Calculated properties

ThNBr (P4/nmm) / HSE06 / calculated lowest direct bandgap 3.74 eV / calculated band-gap energy (incl. SOC) 3.58 eV
CeTi2O6 (C2/m) / HSE06 / calculated lowest direct bandgap 3.90 eV [measured: band gap 2.7 eV]
Rb2InCrI6 (P-1) / HSE06 / calculated lowest direct bandgap 1.00 eV
NH₄AgMoS₄ (I-4, tetragonal) / HSE06 / calculated lowest direct bandgap 2.34 eV
Tm₃Li₂PS₄ (R3m, rhombohedral) / HSE06 (remark: 4f levels left out) / calculated lowest direct bandgap 2.56 eV
MnSr₂NaH₆ (Fm-3m, cubic) / HSE06 / calculated lowest direct bandgap 3.11 eV
SrP (P-62m, hexagonal) / HSE06 / calculated lowest direct bandgap 1.84 eV
1T-TiSeS (P3m1, trigonal) / HSE06 / calculated lowest direct bandgap 0.68 eV
MoNbAgO₆ (P-42₁m, tetragonal) / BEEF-vdW / calculated lowest direct bandgap 2.02 eV
VNaO₃ (R3c, rhombohedral) / HSE06 / calculated lowest direct bandgap 3.68 eV [measured: VNaO3 (C2/c): band gap 3.1 eV (powder, 295 K, diffuse reflectance)]
ScOCl (Pmmn, orthorhombic) / HSE06 / calculated lowest direct bandgap 6.00 eV
Zn₂TeO₃Br₂ (Pccn, orthorhombic) / HSE06 / calculated lowest direct bandgap 4.58 eV